{"compound": "monoclinic As₂GaLiS₂Sr₃", "space_group": "No. 10", "system": "neutral V(S), μ_S at the S-rich limit", "method": "r2SCAN", "formation energy [eV]": 5.27}
{"compound": "(010)-oriented orthorhombic ordered Mg₀.₇₅Cd₀.₂₅VF₄ surface", "space_group": "No. 71", "method": "r2SCAN+U", "surface energy [J/m2]": 0.78}
{"compound": "trigonal BaLa₁₂", "space_group": "No. 147", "method": "r2SCAN+rVV10", "volume [Å³/atom]": 39.1}
{"compound": "tetragonal MnO₆Ti₂", "space_group": "No. 141", "method": "r2SCAN", "volume [Å³/atom]": 11.0}
{"compound": "rhombohedral AlCuMgO₃", "space_group": "No. 160", "method": "r2SCAN", "density [g/cm³]": 4.48, "cohesive energy [eV/atom]": 5.35}
{"compound": "(011)-oriented triclinic F₃₂LiPa₄Tl₁₁ surface", "space_group": "No. 1", "method": "r2SCAN", "remark": "perhaps lowered by a distortion", "surface energy [J/m2]": 0.23}
{"compound": "CsThIr4Ge4", "space_group": "P4/nmm", "method": "r2SCAN", "density [g/cm³]": 10.82, "energy above competing phases [meV/atom]": 0, "cohesive energy [eV/atom]": 5.68, "states at Fermi level [per eV per atom]": 0.37}
{"compound": "Ti7Sn8SbF48", "space_group": "P4/mmm", "method": "r2SCAN", "magnetic moment [μB/atom]": 0.00}
{"compound": "orthorhombic BeCdS₂", "space_group": "No. 19", "method": "r2SCAN+rVV10", "calculated least direct gap [eV]": 2.95}
{"compound": "tetragonal BiOTi₂", "space_group": "No. 139", "method": "r2SCAN", "volume [Å³/atom]": 20.3}
{"compound": "(101̄0)-oriented hexagonal ordered Ba₁.₅Sr₀.₅Ge surface", "space_group": "No. 189", "method": "RPBE", "adsorption energy of N by RPBE [eV]": -0.01}
{"compound": "tetragonal NaPb", "space_group": "No. 123", "method": "r2SCAN", "bulk modulus [GPa]": 28}
{"compound": "triclinic Al₇BeLi₃MgSb₄Te₈", "space_group": "No. 1", "method": "the study of doping limits (r2SCAN+rVV10, against HSE06's band edges)", "p-type doping limit above the valence-band top [eV]": 0.73, "n-type doping limit below the conduction-band bottom [eV]": 0.80, "lower doping limit [eV]": 0.73}
{"compound": "CuMoS3", "space_group": "Pmc21", "method": "r2SCAN", "density [g/cm³]": 3.91, "energy above competing phases [meV/atom]": 150, "cohesive energy [eV/atom]": 4.23}
{"compound": "Ca3AuV12O32", "space_group": "P1", "method": "HSE06", "density [g/cm³]": 3.62, "energy above competing phases [meV/atom]": 66}
{"compound": "monoclinic O₂₀Sc₇W₃", "space_group": "No. 13", "method": "r2SCAN+U", "formation energy [eV/atom]": -3.18}
{"compound": "hexagonal Au₃K₂Te₃", "space_group": "No. 193", "method": "r2SCAN", "shear modulus [GPa]": 11, "Young's modulus [GPa]": 28}
{"compound": "Ta4C3N", "space_group": "P63/mmc", "method": "r2SCAN", "density [g/cm³]": 14.56, "energy above competing phases [meV/atom]": 28, "cohesive energy [eV/atom]": 8.26, "states at Fermi level [per eV per atom]": 0.29}
{"compound": "ZrNb3In10", "space_group": "Amm2", "system": "slab: large", "method": "r2SCAN", "remark": "−0.99 eV on another face", "adsorption energy of N by r2SCAN [eV]": -1.84}
{"compound": "triclinic S₂₄Sc₂₃Se₂₄Sn", "space_group": "No. 1", "method": "r2SCAN", "energy above competing phases [meV/atom]": 82, "cohesive energy [eV/atom]": 4.79}
{"compound": "rhombohedral lutetium sesquisulfide", "space_group": "No. 166", "experiment": "Lu2S3 (R-3c): band gap 3.2 eV", "method": "G0W0 with spin-orbit coupling", "calculated band gap [eV]": 3.65}
{"compound": "(010)-oriented orthorhombic NaS₃Y₂ surface", "space_group": "No. 71", "method": "r2SCAN", "surface energy [J/m2]": 0.58}
{"compound": "(001)-oriented monoclinic Al₃CaN₅Si surface", "space_group": "No. 4", "method": "r2SCAN", "surface energy [J/m2]": 1.86}
{"compound": "Rh2PtBi2Sb", "space_group": "P63/mmc", "method": "r2SCAN+rVV10", "formation energy [eV/atom]": -0.30}
{"compound": "tetragonal Al₇P₈S₃₂Tl", "space_group": "No. 82", "method": "HSE06+D3", "formation energy [eV/atom]": -0.61}
{"compound": "CsNaSn2O3", "space_group": "R32", "method": "r2SCAN", "formation energy [eV/atom]": -1.55}
{"compound": "monoclinic AlLiSb₂Se₂Sr₃", "space_group": "No. 10", "system": "neutral V(Se), μ_Se at the Se-rich limit", "method": "r2SCAN", "formation energy [eV]": 5.16}
{"compound": "triclinic As₅Mg₂Sn₂Tl", "space_group": "No. 1", "method": "r2SCAN+rVV10", "calculated band gap [eV]": 0.38}
{"compound": "orthorhombic ordered Hf₁.₅Ti₀.₅ON₂", "space_group": "No. 73", "method": "HSE06", "calculated band gap [eV]": 2.66}
{"compound": "Ca5V3O13", "space_group": "P-6", "method": "r2SCAN+rVV10", "magnetic moment [μB/atom]": 0.00}
{"compound": "rhombohedral Cu₂Mg₂Pt₂₁Ti₃", "space_group": "No. 166", "method": "r2SCAN", "bulk modulus [GPa]": 241}
{"compound": "(100)-oriented monoclinic AsCoSb surface", "space_group": "No. 14", "method": "RPBE", "adsorption energy of H by RPBE [eV]": 0.04}